First-principles data

LDA gives Ga2NAs (space group P3m1) (at 2 GPa) a DOS near E_F (about ±0.4 eV) of 0.286 states/eV per atom.
LDA gives InGa2Al3N6 (indium gallium aluminum nitride) (space group P3m1) (biaxial ε_∥ = -0.8%, (10-10) plane) a calculated VBM–CBM gap of 1.29 eV.
WC predicts that LiSrGaP2 (space group I-4m2) (+2% uniaxial strain along [110]) has an E(ε) − E(0) of 1.811 meV atom⁻¹ and a tension-positive uniaxial stress of 1.510 GPa.
GGA-PBEsol predicts that rock-salt HfN (space group Fm-3m) has a second-order elastic constant C44 of 127.1 GPa, a Voigt-Reuss-Hill Poisson ratio ν_VRH of 0.254, a polycrystalline longitudinal sound velocity of 6.094 km/s, an aggregate shear-wave velocity V_S of 3.501 km/s and a Θ_D (elastic) of 515.7 K. Experiment gives it a C44 of 150 GPa (rock salt), a Poisson's ratio of 0.28 (sound velocity) and a Debye temperature of 421 K (B1, calorimetric, computed per mole of metal atoms, not per mole of all atoms, low-temperature specific heat).
r²SCAN gives Ba2Bi2O5 (space group P21/c) (-1.2% biaxial strain in the (001) plane) a CBM effective mass of 0.61 mₑ.
GGA-PBE gives FeCoNi2Si8 (iron cobalt nickel silicide) (space group Cm) a DOS near E_F (about ±0.4 eV) of 0.307 states/eV per atom.
GGA-PBEsol gives WAs (tungsten arsenide) (space group P63mc) (remark: doubtful) an average Fermi velocity of 3.469 10⁵ m/s.
r²SCAN predicts that LiGaC (lithium gallium carbide) (space group F-43m) has a cell volume per atom of 10.1 A^3/atom.
GGA-PBE gives Nb2Ni2GeSi3 (space group Pm) an E_form of -0.34 eV atom⁻¹.
PET-OMat-S (machine-learned potential) gives Nb3CrSe6 (niobium chromium selenide) (space group P6322) a cell volume per atom of 20.4 A^3/atom.
rev-vdW-DF2 predicts that NbSbI (space group P-6m2) has a DOS near E_F (about ±0.2 eV) of 0.620 states/eV per atom.
GGA-PBE predicts that Ta2NbN3 (tantalum niobium nitride) (space group P-6) has a cell length a of 5.235 Å, a c lattice constant of 2.922 Å, a ρ of 11.90 g/cm³, a ⟨d_NN⟩ of 2.090 Å, a shortest N–neighbor distance in the first coordination shell of 2.046 Å and a longest N–neighbour distance in the first coordination sphere of 2.187 Å.
MACE-MPA-0 (machine-learned potential) predicts that KSbO2 (space group R-3m) has an incompressibility of 72 GPa.
GGA-PBE predicts that Ta4Al3Ru intermetallic (space group Im-3m) has a DOS near E_F (about ±0.2 eV) of 0.922 states/eV per atom.
GGA-PBEsol gives ScPtAgGa intermetallic (space group F-43m) an E_form of -0.59 eV atom⁻¹.
GGA-PBEsol gives NbO2Br (space group P4/mmm) (remark: doubtful: it includes the strain energy of another functional's geometry) an E_form of -2.08 eV atom⁻¹.
GGA-PBEsol gives LaLuO3 (lanthanum lutetium oxide) (space group P3m1) (biaxial ε_∥ = +2%, (0001) plane) a cell volume per atom of 14.5 A^3/atom.
MACE-MPA-0 (machine-learned potential) gives Cd4HgS2Te3 (space group Cm) a cell volume per atom of 32.3 A^3/atom.
MACE-MPA-0 (machine-learned potential) gives Hf3C2 (hafnium carbide) (space group P63/mmc) a cell volume per atom of 15.2 A^3/atom.
GGA-PBE gives Ca2TiMoO6 (calcium titanium molybdenum oxide) (space group Fm-3m) a DOS near E_F (about ±0.2 eV) of 0.335 states/eV per atom.
revTPSS predicts that SnGeSi2O8 (space group Cmm2) (-3% uniaxial deformation along [100], cell otherwise fixed) has a calculated VBM–CBM gap of 2.61 eV.
GGA-PBEsol predicts that BaTaO3 (barium tantalum oxide) (space group Pm-3m) has a DOS near E_F (about ±0.2 eV) of 0.226 states/eV per atom, a G_H of 95.45 GPa, a Hill-averaged Young's modulus of 246.6 GPa, a second-order elastic constant C11 of 382.3 GPa, a second-order elastic constant C12 of 104.9 GPa and a second-order elastic constant C44 of 74.02 GPa.
GGA-PBE predicts that a sheet of In6TeS5 (+1.5% uniaxial strain along a shortest lattice vector) (remark: doubtful) has a VBM depth below vacuum of 6.26 eV.
optB86b-vdW predicts that AgCuTa2O6 (silver copper tantalum oxide) (space group R32) (+0.5% strain applied along the [0001] axis) has a calculated E_g (direct) of 0.824 eV.